Calculated properties

Q: What does r2SCAN give for HfO2 in P42/nmc (+2% biaxial strain in the (001) plane) (remark: without LO-TO splitting)?
A: The highest zone-center phonon is 661 cm⁻¹.
Experimentally, unstrained HfO2 (monoclinic, P21/c) has a highest zone-centre phonon of 774 cm⁻¹ (highest Raman-active mode, Raman spectroscopy).

Q: What does PBE give for TiVSi₄ in F222, no. 22 (pressurized to 3 GPa)?
A: The density of states within about 0.2 eV of the Fermi level is 0.331 states/eV per atom.

Q: What does HSE06@PBE give for a 2D sheet of Bi₂Se₂Te (in-plane εxx = εyy = +1%)?
A: The ionization energy is 6.32 eV.

Task: estimate the PET-OMat-S+D3(BJ) (machine-learned potential) result for BaFe₂HfO₆ in R3, no. 146.
Answer: elastic constant C44 45.13 GPa, Poisson's ratio (Hill average) 0.295, longitudinal speed of sound in a polycrystal 5.511 km/s, transverse speed of sound in a polycrystal 2.972 km/s and elastic Debye temperature 424.5 K

Task: estimate the EAM (force field) result for L10 NiFe in P4/mmm, no. 123.
Answer: shear modulus (Hill average) 52.96 GPa, Young's modulus (Hill average) 140.9 GPa, elastic constant C11 258.0 GPa, elastic constant C12 34.42 GPa, elastic constant C13 123.1 GPa and elastic constant C33 171.1 GPa

Q: What does HSE06@PBE give for LaYS₃ in P3m1, no. 156?
A: The theoretical band gap is 3.15 eV.
Experiment gives LaYS3 (P21/m) a band gap of 2.0 eV (at an unstated temperature).

Q: What does PBEsol give for TaNbRu5Pt in Pmm2 (-1% biaxial strain in the (001) plane)?
A: The density of states within about 0.2 eV of the Fermi level is 0.937 states/eV per atom, the energy relative to the unstrained cell is 4.257 meV/atom and the mean in-plane stress, positive in tension is -4.697 GPa.

Task: estimate the MACE-MPA-0 (machine-learned potential) result for alpha-NiS in P63/mmc.
Answer: volume 13.5 Å³ per atom
In experiments on it, the volume is 13.60 Å³/atom (diffraction).

Q: What does PBEsol give for Li₂SnTeO₆ in R3, no. 146?
A: The volume is 10.5 Å³ per atom.
Measurements on Li2SnTeO6 (Pnn2) find a volume of 10.89 Å³/atom (diffraction).

Q: What does PBEsol give for Hf₂TiCrN₄ in P2/m, no. 10 ((100) biaxial strain, ε = -1.5%)?
A: The density of states within about 0.2 eV of the Fermi level is 0.405 states/eV per atom, the spin polarisation near the Fermi level is -16.82 % and the largest spin moment on one atom is 1.446 μB.

Q: What does AM05 give for 3C-SiC?
A: The volume is 10.3 Å³ per atom.
Measurements on it find a volume of 10.35 Å³/atom (diffraction).

Q: What does LDA give for zinc blende CuBr?
A: The theoretical band gap is 0.35 eV.
Experiment gives it a band gap of 2.94 eV (cubic, 300 K, direct).